First-principles data

crystal & space group & case & functional & remark & result & observed \\
\hline
HfGe₂O₆ & P4₂/mnm, No. 136 & - & r²SCAN+rVV10 & - & cell volume per atom 10.3 Å^3/atom & - \\
Zn3Ga2Se6 & R3 & (11-20) surface & r2SCAN meta-GGA & - & E_surf 0.45 J/m² & - \\
V5Mn6Ga & Immm & no spin & r2SCAN meta-GGA & - & ΔE_f -0.09 eV atom⁻¹ & - \\
Ta₅GeB₂ & I4/mcm, No. 140 & - & r2SCAN meta-GGA & - & bulk modulus 249 GPa & - \\
Ag₂₄TeS₇F₈ & R3, No. 146 & - & r2SCAN meta-GGA & - & theoretical density 7.10 g/cm^3; energy above the convex hull of competing phases 41 meV atom⁻¹; cohesive energy 3.03 eV atom⁻¹ & - \\
Y₄Bi₂O & I4/mmm, No. 139 & (112) face & RPBE & on the YBi side of (112), with the saddle 1.59 eV below the gas & DFT-RPBE N₂ dissociation barrier starting from the gas-phase molecule 0.00 eV & - \\
GaSnS₃ & P3̄1m, No. 162 & (21̄1̄2) face & r²SCAN+rVV10 & perhaps lowered by a distortion & E_surf 0.18 J/m² & - \\
2H-SiC & - & start: r²SCAN, carriers: holes & G0W0 from r²SCAN, with spin-orbit coupling where it matters, averaged at 300 K, over all directions & - & average hole effective mass (G0W0) 1.17 m0 & SiC (phase not stated): hole mass = 1 m_e (mean value) \\
Y₁₁Ni₄In₉ & Cmmm, No. 65 & (100) face & r2SCAN meta-GGA & - & workfunction 3.00 eV & - \\
Ca7MgPt24O48 & Cmmm & - & r2SCAN meta-GGA & - & theoretical density 10.13 g/cm^3; energy above the convex hull of competing phases 1 meV atom⁻¹; cohesive energy 4.84 eV atom⁻¹ & - \\
ZrPtSi & Pnma & (210) surface & DFT (PBEsol) & - & E_surf 2.03 J/m² & - \\
Y₂NiMnO₆ & P2₁/c, No. 14 & neutral V_O defect & r2SCAN meta-GGA & - & vacancy-induced Δμ_tot 0.00 μB & - \\
CaCu5-type YCu₅ & P6/mmm, No. 191 & (101̄0) face & r2SCAN meta-GGA & - & *H₂O adsorption energy ΔE from r2SCAN -0.99 eV; *NH₃ adsorption energy ΔE from r2SCAN -1.04 eV; r²SCAN relative adsorption energy ΔΔE_ads(H₂O − NH₃) 0.055 eV & - \\
chalcopyrite ZnSnP₂ & - & - & DD-RSH-CAM with spin-orbit coupling & - & computed band gap 1.72 eV & band gap = 1.69 eV (295 K, band-to-band photoluminescence) \\
Pb2MoO5 & C2/m & - & HSEsol & - & magnetic moment 0.00 μ_B/atom & - \\
LuZnGaO4 & C2/m & (100) surface & the study of adsorption in HSE06+D4 (starting from r²SCAN's structures) & - & HSE06-D4 E_ad of F 2.227 eV & - \\
Zr₁₆CoSi₇ & I422, No. 97 & - & r2SCAN meta-GGA & - & bulk modulus 126 GPa & - \\
TaVNi & Amm2, No. 38 & (011) face, without spin polarization & r2SCAN meta-GGA & - & E_surf 2.93 J/m² & - \\
HfTaGe & Pnma, No. 62 & - & r²SCAN+rVV10 & - & magnetic moment 0.00 μ_B/atom & - \\
ScCo₂ & Fd3̄m, No. 227 & - & r2SCAN meta-GGA & - & magnetic moment 0.70 μ_B/atom & - \\
Ni₈Si & I4/mmm, No. 139 & compare: mixture & RPBE & - & GGA-RPBE atomic volume 11.10 Å^3/atom; RPBE enthalpy of formation ΔH_f at 0 K -0.170 eV atom⁻¹; maximum local magnetic moment (RPBE) 0.42 μB & - \\
BaAu₂In₂ & Pnma, No. 62 & - & r2SCAN meta-GGA & - & minimum anti-site pair energy 0.54 eV & - \\
NbO & Fm-3m & - & r2SCAN meta-GGA & - & maximum atomic magnetic moment μ_max 0.78 μB; volume magnetization μ_0M 0.00 T; absolute value of the spin polarization at E_F 0.00 %; E(lowest non-FM order) − E(FM) -47.6 meV per magnetic atom & - \\
Cu2Ag3Al & P-62m & - & r2SCAN meta-GGA & - & magnetic moment 0.00 μ_B/atom & - \\